DFT results

When a (001)-oriented slab of Ba$_{2}$CoN$_{2}$ (roughly 13 angstroms thick, using the ordered phase's crystallographic axes) is calculated with DFT-PBEsol, the lattice parameter a is 4.015 Å, the mean distance to the closest neighbouring atom is 2.154 Å and the height difference Δz between the highest and lowest atoms is 10.06 Å.

We ran DFT (r2SCAN) on Se replacing As (site 1 of 3) in Ga$_{7}$BAs$_{4}$Sb$_{4}$ in #38 (substituted fraction x = 1/8) and found that its lattice parameter a is 4.126 Å, its lattice constant b is 8.231 Å, its c is 23.19 Å, its average bond length at the dopant site (4 nearest neighbors) is 2.587 Å and its relative variation of the volume per atom is 1.317 %.

When ScRuNiZn in #216 is calculated with DFT (r2SCAN), the lattice parameter a is 6.089 Å, the theoretical density is 7.948 g cm⁻³, the mean distance to the closest neighbouring atom is 2.637 Å and the min. internuclear distance is 2.637 Å.

We ran DFT-PBEsol on RbKCuAs in #40 and found that its lattice parameter a is 5.934 Å, its lattice constant b is 7.569 Å, its c is 10.23 Å, its theoretical density is 3.803 g cm⁻³, its mean distance to the closest neighbouring atom is 2.881 Å and its mean K–neighbor distance (15 nearest neighbors) is 3.702 Å.

When InAl$_{4}$PAs$_{4}$ in #8 is calculated with DFT (r2SCAN), the lattice parameter a is 13.41 Å, the lattice constant b is 4.039 Å and the c is 9.919 Å.

We ran DFT (r2SCAN) on Ni substituting for Pd (next to 4 Au, 7 Pd and 1 W) in WPd4Au in Pmmm (1 in 24) and found that its lattice parameter a is 2.788 Å, its lattice constant b is 3.966 Å, its c is 8.246 Å, its average bond length at the dopant site (12 nearest neighbors) is 2.769 Å and its relative variation of the volume per atom is -0.639 %.

We ran DFT (r2SCAN) on ScRhCu$_{4}$ in #216 and found that its lattice parameter a is 6.816 Å.

We ran DFT (r2SCAN) on Hf replacing Nb (14-fold site) in Ta$_{2}$Nb$_{2}$W$_{7}$Mo in #156 (substituted fraction x = 1/6) and found that its lattice parameter a is 4.540 Å, its c is 11.10 Å, its average bond length at the dopant site (14 nearest neighbors) is 2.983 Å and its relative variation of the volume per atom is 0.334 %.

We ran DFT (r2SCAN) on Fe replacing Rh (next to 8 Rh and 4 Ru) in Ru$_{4}$Rh$_{5}$ in #139 (substituted fraction x = 1/15) and found that its lattice parameter a is 8.048 Å, its c is 3.782 Å, its average bond length at the dopant site (12 nearest neighbors) is 2.700 Å and its relative variation of the volume per atom is -0.174 %.

When WO3 in P4/nmm is calculated with DFT (r2SCAN), the lattice parameter a is 5.327 Å and the theoretical density is 6.869 g cm⁻³. Experiment gives it a = 5.25, c = 3.915 Å (tetragonal, above 700 °C). Experiment gives WO3 (monoclinic, P21/c) a density of 7.2 g/cm³.

When Mn replacing Pd (4-fold site) in Pd$_{6}$Ge$_{2}$S in #189 (dopant: Mn, 8.33%) is calculated with DFT-PBEsol, the lattice parameter a is 6.729 Å, the c is 3.286 Å, the average bond length at the dopant site (4 nearest neighbors) is 2.339 Å and the relative variation of the volume per atom is -0.854 %.

We ran DFT (r2SCAN) on P substituting for Se in MgPb3S3Se in R3m (1 in 4) and found that its lattice parameter a is 4.080 Å, its c is 41.07 Å, its average bond length at the dopant site (6 nearest neighbors) is 2.905 Å and its relative variation of the volume per atom is -1.369 %.

We ran DFT (r2SCAN) on Hg substituting for Ga (site 2 of 4) in CdGa4P4S in Cm (1 in 12) and found that its lattice parameter a is 6.756 Å, its lattice constant b is 3.901 Å, its c is 16.42 Å, its average bond length at the dopant site (4 nearest neighbors) is 2.527 Å and its relative variation of the volume per atom is 1.494 %.

We ran DFT (r2SCAN) on Sc$_{2}$SbSe in #62 and found that its lattice parameter a is 6.839 Å, its lattice constant b is 4.029 Å and its c is 13.59 Å.

We ran DFT (r2SCAN) on AgCu$_{19}$ in #2 and found that its lattice parameter a is 4.408 Å, its lattice constant b is 5.693 Å and its c is 9.925 Å.

We ran DFT (r2SCAN) on As replacing Se (3-fold site) in KCuZrSe$_{3}$ in #63 (substituted fraction x = 1/18) and found that its lattice parameter a is 3.875 Å, its lattice constant b is 14.80 Å, its c is 10.22 Å, its average bond length at the dopant site (3 nearest neighbors) is 2.551 Å and its relative variation of the volume per atom is 0.239 %.

When MgAl$_{2}$TiO$_{6}$ in #146 is calculated with hybrid DFT (HSE06), the lattice parameter a is 4.909 Å and the c is 13.25 Å.

When Sn replacing Al in Ag$_{4}$Zn$_{2}$Al in #65 (substituted fraction x = 1/4) is calculated with DFT (r2SCAN), the lattice parameter a is 6.972 Å, the lattice constant b is 8.300 Å, the c is 4.190 Å, the average bond length at the dopant site (12 nearest neighbors) is 2.889 Å and the relative variation of the volume per atom is 2.136 %.

When Au replacing Cu (site 4 of 4) in CoCu in #160 (dopant: Au, 6.25%) is calculated with DFT-PBEsol, the lattice parameter a is 2.484 Å, the c is 49.75 Å, the average bond length at the dopant site (12 nearest neighbors) is 2.553 Å and the relative variation of the volume per atom is 2.014 %.

When Hf$_{2}$Mo$_{3}$Cr in #166 is calculated with DFT (r2SCAN), the lattice parameter a is 5.294 Å and the c is 12.68 Å.

We ran DFT (r2SCAN) on InNbO4 in C2/m and found that its lattice parameter a is 13.25 Å, its lattice constant b is 3.890 Å and its c is 6.967 Å.

We ran DFT (r2SCAN) on MgYAgCu in #216 and found that its lattice parameter a is 6.805 Å.

When BaIr2In9 in P6/mmm is calculated with DFT (r2SCAN), the lattice parameter a is 8.919 Å and the c is 4.327 Å. As measured, BaIr2In9 (P6/mmm) has a = 8.855, c = 4.27 Å (293 K, diffraction).

We ran DFT-PBEsol on Sc replacing Cr in A15 Cr$_{3}$Rh (substituted fraction x = 1/24) (remark: doubtful) and found that its lattice parameter a is 4.604 Å, its average bond length at the dopant site (14 nearest neighbors) is 2.733 Å and its relative variation of the volume per atom is 2.038 %.